First-principles data

[HSE06+D3] NaLiH6PtO6 (space group P3, No. 143): V/N = 8.0 Å3/atom
[HISS] CrK2H5 (space group P4/mmm, No. 123): calculated band gap = 4.87 eV
[DFT-PBEsol] B5N3PAs (space group Imm2, No. 44), +3% isotropic strain within the (100) plane: V/N = 8.7 Å3/atom
[DFT-PBEsol] TaBi2NaO6 (space group R3, No. 146), -3% isotropic strain within the (10-10) plane (remark: without LO-TO splitting): highest phonon wavenumber at q = 0 (without LO–TO splitting) = 720 cm⁻¹
[DFT-PBEsol] Sn3ScLu2O6 (space group C2/m, No. 12): longitudinal sound velocity vl (polycrystalline) = 5.013 km s⁻¹, transverse wave speed cT in a polycrystalline solid = 2.623 km s⁻¹, elastic-constant Debye temperature TD = 348.2 K
[DFT-PBEsol] Bi3Zn2Ba4P (space group Cm, No. 8): formation energy = -0.79 eV per atom
[PBE0] Sr2LaRuO6 (space group R-3) (remark: not the ground state): magnetization M = 0.30 μ_B/atom
[SevenNet-0 (machine-learned potential)] GaAlHgSe2 (space group C2/m, No. 12) (remark: doubtful: it relaxed to a cell whose proportions differ from the given one's by over 8%): maximum zone-centre vibrational frequency of the computational cell = 364.0 cm⁻¹
[SevenNet-0 (machine-learned potential)] Co2ScYMg (space group I-4m2, No. 119): B0 = 93 GPa
[SevenNet-0 (machine-learned potential)] ZnAuNd2Si2 (space group P-6m2, No. 187): B0 = 83 GPa
[hybrid DFT (HSE06)] CuHg2As2O8 (space group P-1): D_calc = 6.206 g cm⁻³, unit cell dimension a = 5.085 Å, b-axis lattice constant = 5.522 Å
[DFT-PBEsol] antifluorite SnCa2, under uniaxial strain of -2% in the [001] direction: elastic strain energy = 2.733 meV atom⁻¹, tension-positive uniaxial stress = -1.226 GPa
[DFT-PBEsol] InTl2ScCl6 (space group R3, No. 146), under uniaxial strain of -3% in the [1-100] direction: unit cell dimension a = 7.415 Å, length of lattice vector c = 18.83 Å, D_calc = 4.248 g cm⁻³, avg. NN distance rNN = 2.660 Å, min. Tl–1NN distance = 3.117 Å, longest Tl bond length in the first coordination shell = 3.240 Å
[DFT (r2SCAN)] Ba2Bi3 (space group Immm), +2% biaxial strain in the (001) plane: lowest zone-center optical phonon frequency (negative if imaginary) = 41.96 cm⁻¹
[r2SCAN+D3(BJ)] MoVS4 (space group Amm2, No. 38), lattice parameters set to WMoS4 values: avg. NN distance rNN = 2.356 Å, V-site bond length averaged over the 6 nearest neighbours = 2.349 Å
[mBJ] BeScAlSe4 (space group I-4): mh* (harmonic average over directions) = 4.118 m_e
[rVV10] ZrHf2S4Se2 (space group Cm, No. 8): B0 = 38 GPa
[DFT (LDA)] Sn2CdBeP4 (space group I-4, No. 82): mh* (harmonic average over directions) = 0.160 m_e
[DFT (r2SCAN)] SiC (space group P-4m2, No. 115): V/N = 10.6 Å3/atom; vs expt.: SiC (27-layer polytype, R3m): volume = 10.34 Å³/atom (diffraction)
[PET-OMAD-S+D3(BJ) (machine-learned potential)] 3R-MoSe2, +1.5% [11-20] uniaxial strain, lateral dimensions fixed: elastic strain energy = 2.406 meV atom⁻¹, tension-positive uniaxial stress = 2.764 GPa
[hybrid DFT (HSE06)] Zn2Au2Sr (space group I4/mmm, No. 139): electronic DOS in a window of about ±0.2 eV centered on the Fermi energy = 0.385 states/eV per atom
[r2SCAN-L] FeS (space group P4/nmm), +1% uniaxial strain along [100]: electronic DOS in a window of about ±0.2 eV centered on the Fermi energy = 0.486 states/eV per atom, average Fermi velocity = 3.260 10⁵ m/s
[WC] Fe3Ge (space group Fm-3m, No. 225): electronic DOS in a window of about ±0.2 eV centered on the Fermi energy = 0.862 states/eV per atom, average Fermi velocity = 2.911 10⁵ m/s, spin polarisation near the Fermi level = -17.81 %, largest local magnetic moment (spin contribution) = 2.560 μ_B; vs expt.: Fe3Ge (Pm-3m): ordered moment = 2.2 μB (for Fe, by magnetisation measurements)
[r2SCAN+D3(BJ)-ATM] N4S5 (space group P2_1, No. 4): me* = 1.56 m_e